At the DFT (LDA) level, Ge8SSe4Te3 [Pm] (remark: doubtful) shows a mean electron effective mass of 0.24 m_e.
At the DFT-PBEsol level, ordered Mg0.75Zn0.25O [Cm] shows a formation energy of -2.43 eV/atom.
At the Stillinger-Weber (force field) level, Zn5S2Se2Te [R3m] shows a shear modulus (Hill average) of 35.12 GPa, a Young's modulus (Hill average) of 93.00 GPa, an elastic constant C11 of 152.8 GPa, an elastic constant C12 of 74.78 GPa, an elastic constant C13 of 55.95 GPa and an elastic constant C33 of 123.7 GPa.
According to DFT-PBEsol, ZrMoN2 [Pmm2] has a formation energy of -1.19 eV/atom.
At the DFT-PBEsol level, Hf2NbO6 [P-3m1] (-0.75% strain applied along the [1-100] axis) shows a density of states within about 0.2 eV of the Fermi level of 0.670 states/eV per atom, an energy relative to the unstrained cell of 0.269 meV/atom and a uniaxial stress, positive in tension of -1.341 GPa.
At the DFT-PBEsol level, La2OSe2 [P2_1/c] (under biaxial strain of +1.6% in the (001) plane) shows a volume of 24.3 Å³/atom.
At the DFT-r2SCAN level, RuCo [Cmmm] (remark: doubtful: it relaxed to a cell whose proportions differ from the given one's by over 8%) shows a net magnetic moment of 1.79 μB/atom.
At the GW (G₀W₀@PBE) level, HfSSe [P3m1] shows a calculated band gap of 1.29 eV.
At the DFT-PBE level, Co3Ir [Pmm2] (under biaxial strain of +1% in the (001) plane) shows a volume of 12.1 Å³/atom.
According to DFT-PBEsol, orthorhombic NbPO5 (+1% strain applied along the [100] axis) has a mean electron effective mass of 0.80 m_e.
At the DFT (LDA) level, α-SnSe [Pnma] (-1.6% biaxial strain in the (100) plane) shows a volume of 25.0 Å³/atom. Experimentally, unstrained SnSe (Fm-3m) has a volume of 27.27 Å³/atom (diffraction).
At the DFT-PBEsol level, CaMgAsI [Pmm2] (under biaxial strain of +2% in the (001) plane) (remark: without LO-TO splitting) shows a highest zone-center phonon frequency of 326 cm-1.
According to DFT-PBEsol, Ba2AgSb [Fm-3m] (under biaxial strain of +1.5% in the (001) plane) has a volume of 35.3 Å³/atom.
According to DFT-PBE, Li2SbNbO6 [R3] has a density of 5.016 g/cm³, a mean distance to the nearest neighbour of 1.977 Å, a lattice constant a of 5.188 Å, a lattice constant c of 13.83 Å and a mean distance from the Sb site to its 6 nearest neighbours of 2.012 Å.
According to GW (G₀W₀@PBE), LuCuNI [P3m1] (remark: doubtful) has a calculated smallest direct gap of 1.583 eV.
According to DFT (LDA), ordered TlCl0.5Br0.5 [P4/mmm] has a volume of 31.6 Å³/atom.
At the rSCAN level, α-quartz SiO2 [P3121] (remark: doubtful: it includes the strain energy of another functional's geometry) shows a formation energy of -2.95 eV/atom. Experiment gives SiO2 (P3121) a formation enthalpy of -910.7 kJ/mol, or -3.1463 eV/atom (α-quartz, 298 K).
At the Stillinger-Weber (force field) level, Hg2Zn2SeSTe2 [P3m1] (+3% uniaxial strain along [0001]) shows an energy relative to the unstrained cell of 5.366 meV/atom and a uniaxial stress, positive in tension of 2.127 GPa.
According to vdW-DF, ordered Mg0.5Cd0.5Se [P3m1] has a volume of 29.3 Å³/atom.
According to DFT-r2SCAN, Te [Pm-3m] has a density of states within about 0.2 eV of the Fermi level of 0.544 states/eV per atom and a mean Fermi velocity of 16.09 10⁵ m/s.
According to r²SCAN+rVV10, Pt2Pd2GeSi3 [Pm] has a calculated band gap of 0.00 eV.
At the AM05 level, a sheet of FeCl2 shows a net magnetic moment of 1.33 μB/atom.
According to DFT-PBEsol, Na2TaNbO6 [P4/mmm] (-3% strain applied along the [100] axis) (remark: doubtful) has a mean electron effective mass of 0.39 m_e.
At the DFT-PBEsol level, PdInSi [I4mm] shows a density of 7.891 g/cm³, a mean distance to the nearest neighbour of 2.681 Å, a lattice constant a of 3.098 Å, a lattice constant c of 10.94 Å and a mean distance from the Pd site to its 4 nearest neighbours of 2.527 Å.
At the WC level, YBiCr2O6 [R3] (under biaxial strain of +1.2% in the (0001) plane) shows a largest spin moment on one atom of 2.825 μB.
According to MACE-MPA-0 (machine-learned potential), L21-TiNi2Al has a formation energy of -0.62 eV/atom.
According to CHGNet 0.3.0 (machine-learned potential), Ga5PAs4 [R3m] (+2% biaxial strain in the (0001) plane) has an energy relative to the unstrained cell of 3.555 meV/atom and a mean in-plane stress, positive in tension of 1.024 GPa.
At the DFT-PBEsol level, InGaMgO4 [R3m] (ε = +1% along [0001], all other strain components zero) shows a mean electron effective mass of 0.24 m_e.
At the MACE-MPA-0 (machine-learned potential) level, GaAl2AsSb2 [P3m1] shows a formation energy of -0.24 eV/atom.
According to DFT-PBE, SrCaZr2O6 [P4/mmm] has a formation energy of -3.21 eV/atom.
According to DFT-PBE, ordered Sn0.25Si0.25Ge0.5 [Cm] (ordered Cm structure with 44% unlike-atom pairs) has a density of 4.707 g/cm³, a mean distance to the nearest neighbour of 2.486 Å, a lattice constant a of 21.71 Å, a lattice constant b of 4.172 Å, a lattice constant c of 7.239 Å and a β of the conventional cell of 109.4 °.
At the PBE+D3(BJ) level, SbVTe4 [Pmn2_1] (under biaxial strain of -3% in the (001) plane) shows a lattice constant a of 3.499 Å, a lattice constant b of 6.250 Å, a lattice constant c of 14.18 Å, a density of 7.315 g/cm³, a mean distance to the nearest neighbour of 2.770 Å and a shortest distance from Te to its first shell of neighbours of 2.709 Å.